Computed values

- Ru4PbSi3 in R3: RPBE volume 15.2 Å³ per atom
- WMoSe<sub>4</sub> in P-6m2, hexagonal, lattice parameters set to WMoS<sub>4</sub> values: HSE06@PBE computed band gap 0.80 eV; vs measured: Mo0.5W0.5Se2 (monolayer, P63/mmc): optical gap = 1.65 eV (monolayer, 12 K, photoluminescence)
- LiPd<sub>2</sub>Si in Fm-3m, cubic: AM05 density of states within about 0.2 eV of the Fermi level 0.417 states/eV per atom, mean Fermi velocity 7.653 10⁵ m/s, shear modulus (Hill average) 48.65 GPa, Young's modulus (Hill average) 132.4 GPa, elastic constant C11 186.6 GPa, elastic constant C12 145.4 GPa
- HfMo<sub>5</sub>CN<sub>5</sub> in P3m1, trigonal, (11-20)-plane biaxial strain: -4.5%: DFT (PBE) computed band gap 0.00 eV
- YFe<sub>4</sub>Al<sub>8</sub> in I4/mmm, tetragonal, (001)-plane biaxial strain: +0.8%: DFT (PBEsol) lattice constant a 8.684 Å, lattice constant c 4.957 Å, density 4.692 g/cm³, mean distance to the nearest neighbour 2.569 Å, shortest distance from Al to its first shell of neighbours 2.513 Å, longest distance from Al to its first shell of neighbours 3.163 Å; vs measured: unstrained YFe4Al8 (CeMn4Al8 type (ordered ThMn12), I4/mmm): a = 8.72, c = 5.04 Å (X-ray diffraction)
- SrTiO<sub>3</sub> in P4mm, tetragonal: LAK computed band gap 2.38 eV; vs measured: SrTiO3 (cubic perovskite, Pm-3m): band gap = 3.2 eV
- W2O3S3 in Cmm2: DFT (PBEsol) computed band gap 0.00 eV
- Li<sub>3</sub>Ni<sub>3</sub>MnO<sub>8</sub> in C2/m, monoclinic: r2SCAN meta-GGA computed gap between filled and empty bands at the mesh's k-points, which can be wider than the band gap (0 if under 0.1 eV) 0.00 eV